We ran GGA-PBEsol on rhombohedral InAlPAs (R3m, rhombohedral) and found that its length of lattice vector a is 4.073 Å, its cell parameter along the c axis is 20.09 Å, its mass density is 4.277 g cm⁻³, its average nearest-neighbour interatomic distance is 2.470 Å and its shortest interatomic distance d_min is 2.442 Å. When double perovskite Cs2AgSbCl6 (Fm-3m, cubic) is calculated with GGA-PBE, the length of lattice vector a is 10.85 Å. When Cs2AgSbCl6 (Fm-3m) is measured, a = 10.713 Å (powder X-ray diffraction). We ran GGA-PBEsol on tetragonal MoFeCuMg (P4mm, tetragonal) and found that its length of lattice vector a is 2.641 Å, its cell parameter along the c axis is 7.959 Å, its mass density is 7.167 g cm⁻³, its average nearest-neighbour interatomic distance is 2.572 Å and its shortest interatomic distance d_min is 2.504 Å. When Y2Al3SnSi (Cm) is calculated with GGA-PBEsol, the length of lattice vector a is 10.39 Å, the unit-cell edge length b is 4.107 Å, the cell parameter along the c axis is 6.797 Å, the mass density is 4.711 g cm⁻³, the average nearest-neighbour interatomic distance is 2.729 Å and the ∠(a, c) of the conventional cell is 99.80 °. We ran r2SCAN+D3(BJ) on monoclinic HfTiSe4 (C2/m, monoclinic) and found that its length of lattice vector a is 13.77 Å, its unit-cell edge length b is 3.654 Å, its cell parameter along the c axis is 6.326 Å, its mass density is 6.364 g cm⁻³, its average nearest-neighbour interatomic distance is 2.585 Å and its ∠(a, c) of the conventional cell is 117.2 °. We ran r²SCAN on orthorhombic TaTi3Si4 (Pmmm, orthorhombic) and found that its length of lattice vector a is 3.589 Å, its unit-cell edge length b is 4.363 Å and its cell parameter along the c axis is 7.549 Å. When Nb4Co4Sn3Pb (P-43m) is calculated with GGA-PBEsol, the length of lattice vector a is 5.912 Å. We ran GGA-PBE on B_Ge in tetragonal SnGeSi6 (P-42m, tetragonal) (site fraction 1/4) and found that its length of lattice vector a is 5.586 Å, its cell parameter along the c axis is 5.579 Å, its average bond length at the dopant site (4 nearest neighbors) is 2.089 Å and its relative change in volume per atom is -3.369 %. When hexagonal close-packed Ti (biaxially strained by +1.6% in the (0001) plane) is calculated with GGA-PBEsol, the length of lattice vector a is 2.943 Å and the cell parameter along the c axis is 4.534 Å. As measured, unstrained Ti (hcp, P63/mmc) has a = 2.95, c = 4.684 Å (298 K, average of several determinations). When Sb_Si in Si (6.25% Sb-doped) is calculated with r²SCAN, the length of lattice vector a is 5.495 Å, the average bond length at the dopant site (4 nearest neighbors) is 2.552 Å and the relative change in volume per atom is 3.054 %. We ran GGA-PBE on cubic ScCoTe (F-43m, cubic) and found that its length of lattice vector a is 6.059 Å, its mass density is 6.913 g cm⁻³, its average nearest-neighbour interatomic distance is 2.624 Å and its shortest interatomic distance d_min is 2.624 Å. When Ni_Fe in monoclinic MnFe2Co (P2/m, monoclinic) (12.5% Ni-doped) is calculated with GGA-PBE, the length of lattice vector a is 2.467 Å, the unit-cell edge length b is 4.014 Å, the cell parameter along the c axis is 4.704 Å, the average bond length at the dopant site (8 nearest neighbors) is 2.474 Å and the relative change in volume per atom is 0.683 %. When Pd substituting for Co in D019 WCo3 (P63/mmc) (1 in 18) is calculated with GGA-PBEsol, the length of lattice vector a is 5.081 Å, the cell parameter along the c axis is 4.069 Å, the average bond length at the dopant site (12 nearest neighbors) is 2.564 Å and the relative change in volume per atom is 1.836 %. We ran r²SCAN on orthorhombic Ge2N2O (Cmc21, orthorhombic) and found that its length of lattice vector a is 9.340 Å, its unit-cell edge length b is 5.782 Å, its cell parameter along the c axis is 5.130 Å, its mass density is 4.537 g cm⁻³, its average nearest-neighbour interatomic distance is 1.787 Å and its shortest interatomic distance d_min is 1.762 Å. As measured, it has a = 9.312, b = 5.755, c = 5.105 Å (diffraction, on the paper's own axes). When Cd substituting for Cu (next to 3 Al, 6 Cu and 3 Pt) in PtCu4Al2 (R3m) (6.25% Cd) is calculated with GGA-PBEsol, the length of lattice vector a is 2.708 Å, the cell parameter along the c axis is 44.19 Å, the average bond length at the dopant site (12 nearest neighbors) is 2.715 Å and the relative change in volume per atom is 2.261 %. When InSb is calculated with GGA-PBE, the length of lattice vector a is 6.637 Å, the mass density is 5.374 g cm⁻³, the average nearest-neighbour interatomic distance is 2.874 Å and the average nearest-neighbor distance around Sb (CN = 4) is 2.874 Å. When it is measured, a = 6.45 Å and the density is 5778 kg/m³ (sphalerite). We ran GGA-PBEsol on α-WSi2 and found that its length of lattice vector a is 3.204 Å, its cell parameter along the c axis is 7.820 Å, its mass density is 9.930 g cm⁻³, its average nearest-neighbour interatomic distance is 2.596 Å and its shortest interatomic distance d_min is 2.590 Å. Experiment gives it a = 3.211, c = 7.868 Å (C11) and a density of 9.75 g/cm³ (MoSi2 type (C11b), X-ray density). When BiCuSeO (P4/nmm) is calculated with LDA, the length of lattice vector a is 3.854 Å, the cell parameter along the c axis is 8.811 Å, the mass density is 9.328 g cm⁻³, the average nearest-neighbour interatomic distance is 2.378 Å and the shortest interatomic distance d_min is 2.298 Å. As measured, BiCuSeO (P4/nmm) has a = 3.921, c = 8.913 Å (298 K) and a density of 8.9 g/cm³ (298 K, theoretical density from unit cell). We ran GGA-PBEsol on rhombohedral Li2TaNbO6 (R-3, rhombohedral) and found that its length of lattice vector a is 5.166 Å and its cell parameter along the c axis is 13.72 Å. We ran rev-vdW-DF2 on Br substituting for Te in 2H-WTe2 (P63/mmc) (1 in 16) and found that its length of lattice vector a is 3.516 Å, its cell parameter along the c axis is 14.20 Å, its average bond length at the dopant site (3 nearest neighbors) is 2.630 Å and its relative change in volume per atom is -0.437 %. We ran PBE+D3(BJ) on rhombohedral InS (R3m, rhombohedral) and found that its length of lattice vector a is 3.879 Å and its cell parameter along the c axis is 24.09 Å. We ran GGA-PBEsol on tetragonal CuIn2PS2 (I-4m2, tetragonal) and found that its length of lattice vector a is 4.015 Å, its cell parameter along the c axis is 16.59 Å, its mass density is 4.822 g cm⁻³, its average nearest-neighbour interatomic distance is 2.408 Å and its shortest interatomic distance d_min is 2.310 Å. When orthorhombic Ag5PS4Cl2 (Amm2, orthorhombic) is calculated with GGA-PBEsol, the length of lattice vector a is 7.307 Å, the unit-cell edge length b is 11.10 Å and the cell parameter along the c axis is 6.072 Å. In experiments on it, a = 7.44, b = 11.17, c = 6.3 Å (single crystal, 296 K, single-crystal X-ray diffraction, on the paper's own axes). When C_B in hexagonal TiCrB4 (P6/mmm, hexagonal) (6.25% C-doped) is calculated with r²SCAN, the length of lattice vector a is 3.004 Å, the cell parameter along the c axis is 6.283 Å, the average bond length at the dopant site (3 nearest neighbors) is 1.694 Å and the relative change in volume per atom is -0.247 %. We ran r²SCAN on Li substituting for Na in Na2O (Fm-3m) (1 in 32) and found that its length of lattice vector a is 5.476 Å, its average bond length at the dopant site (4 nearest neighbors) is 2.264 Å and its relative change in volume per atom is -1.179 %. When Al3In (I4/mmm) is calculated with GGA-PBEsol, the length of lattice vector a is 4.163 Å and the cell parameter along the c axis is 8.581 Å. We ran GGA-PBEsol on tetragonal MnAu2 (I4/mmm, tetragonal) and found that its length of lattice vector a is 3.334 Å, its cell parameter along the c axis is 8.631 Å, its mass density is 15.54 g cm⁻³, its average nearest-neighbour interatomic distance is 2.736 Å and its shortest interatomic distance d_min is 2.736 Å. In the lab, it shows a = 3.363 Å (293 K, X-ray diffraction) and a density of 15.33 g/cm³ (body-centred tetragonal, powder, Debye-Scherrer X-ray diffraction). When Bi_Se (next to 4 Cd) in trigonal ZnCd2Se2Te (P3m1, trigonal) (25% Bi-doped) is calculated with r²SCAN, the length of lattice vector a is 4.326 Å, the cell parameter along the c axis is 11.06 Å, the average bond length at the dopant site (4 nearest neighbors) is 2.913 Å and the relative change in volume per atom is 3.852 %. We ran GGA-PBE on trigonal Ga2SbAs (P3m1, trigonal) and found that its length of lattice vector a is 4.239 Å and its cell parameter along the c axis is 20.73 Å. We ran GGA-PBE on P_Ge (site 1 of 2) in monoclinic Ge3Si7 (C2, monoclinic) (site fraction 1/9) and found that its length of lattice vector a is 12.35 Å, its unit-cell edge length b is 5.523 Å, its cell parameter along the c axis is 8.708 Å, its average bond length at the dopant site (4 nearest neighbors) is 2.357 Å and its relative change in volume per atom is -1.340 %. When cubic VRu2Fe (Fm-3m, cubic) is calculated with GGA-PBEsol, the length of lattice vector a is 5.908 Å. We ran PBE+D3(BJ) on P_S (site 2 of 7) in trigonal Ge4S7Se (P3m1, trigonal) (14.3% P-doped) and found that its length of lattice vector a is 3.403 Å, its cell parameter along the c axis is 23.39 Å, its average bond length at the dopant site (3 nearest neighbors) is 2.534 Å and its relative change in volume per atom is -0.502 %.